As measured, SiC (F-43m) has a volume of 10.35 Å³/atom (diffraction). Calculations on 3C-SiC (space group F-43m) with SevenNet-l3i5 (machine-learned potential) yield a volume of 11 Å³/atom.
With GGA-PBE, we obtain for cadmium zinc oxide (CdZn5O6) (space group No. 156) a volume of 13 Å³/atom.
When CdO (Fm-3m) is measured, the volume is 12.95 Å³/atom (diffraction). Calculations on cadmium oxide (CdO) (space group No. 136) with BLYP yield a volume of 18 Å³/atom.
Measurements on PtFe (P4/mmm) find a volume of 13.70 Å³/atom (diffraction). Calculations on the Pt-Fe compound PtFe (space group No. 221) with GGA-PBE (remark: not the ground state) yield a volume of 14 Å³/atom.
Calculations on the Mn-Co-Ni compound MnCoNi2 (space group No. 47) (-0.75% uniaxial strain along [010]) with PET-OMat-S (machine-learned potential) yield a volume of 11 Å³/atom.
With GFN1-xTB (tight binding), we obtain for Ge5Si9 (space group C2) (+1.6% biaxial strain in the (001) plane) a volume of 23 Å³/atom.
In experiments on InSb (F-43m), the volume is 33.98 Å³/atom (diffraction). With LDA, we obtain for wurtzite InSb a volume of 34 Å³/atom.
Experiment gives unstrained Al2Cu (I4/mcm) a volume of 14.96 Å³/atom (diffraction). Calculations on Al2Cu (space group P-3m1) (+1% uniaxial strain along [1-100]) with EAM (force field) (remark: doubtful: it relaxed to a cell whose proportions differ from the given one's by over 8%) yield a volume of 14 Å³/atom.